DFT results

At the PET-OMAD-S (machine-learned potential) level, rhombohedral ZnS (zinc sulfide) [#160] (+1.5% biaxial strain in the (0001) plane) shows an energy relative to the unstrained cell of 4.039 meV/atom and a mean in-plane stress, positive in tension of 2.215 GPa.

At the GAM level, PbTe [P63/mmc] (-0.8% uniaxial strain along [11-20]) shows a volume of 39.1 Å³/atom. In the lab, unstrained PbTe (Fm-3m) shows a volume of 33.73 Å³/atom (diffraction).

According to r2SCAN meta-GGA, Cu3AsO2Se2 [C2] has a computed band gap of 0.00 eV.

According to r2SCAN meta-GGA, trigonal intermetallic CoPdSn2 [#164] (on the lattice of CoCuSn2) has a density of states within about 0.2 eV of the Fermi level of 0.547 states/eV per atom, a mean Fermi velocity of 6.287 10⁵ m/s, a Drude plasma energy (mean over directions) of 6.197 eV, a Drude plasma energy (in the basal plane) of 6.984 eV, a Drude plasma energy (along c) of 4.200 eV and a resistivity times mean free path, ρλ (mean over directions) of 9.118 10⁻¹⁶ Ω m².

At the DFT (PBEsol) level, tetragonal intermetallic Ta3In [#123] (+2.4% biaxial strain in the (100) plane) shows a lowest optical phonon at the zone centre (negative if imaginary) of 100.7 cm⁻¹.

At the r2SCAN+SOC level, triclinic CuHg2GaTe2SeS [#1] shows a volume of 27.1 Å³/atom.

According to DFT (PBEsol), monoclinic intermetallic PtAu5 [#12] (at 8 GPa) has a volume of 16.0 Å³/atom.

According to HSE06 hybrid DFT, tetragonal ordered NaMg0.5Cd0.5As [#115] has a computed smallest direct gap of 1.059 eV.

At the BLYP level, tetragonal intermetallic MoPt4 [#87] (-0.5% biaxial strain in the (001) plane) shows a density of states within about 0.2 eV of the Fermi level of 0.906 states/eV per atom.

At the PET-MAD-S 1.6 (machine-learned potential) level, orthorhombic niobium tungsten titanium carbide NbWTiC3 [#38] shows a lowest optical phonon at the zone centre (negative if imaginary) of 109.4 cm⁻¹.

According to DFT (PBEsol), tetragonal calcium lanthanum indium nitride Ca2LaInN [#123] has a bulk modulus of 58 GPa.

According to DFT (PBEsol), trigonal cobalt nickel silicide Co2NiSi6 [#164] has a volume of 12.6 Å³/atom.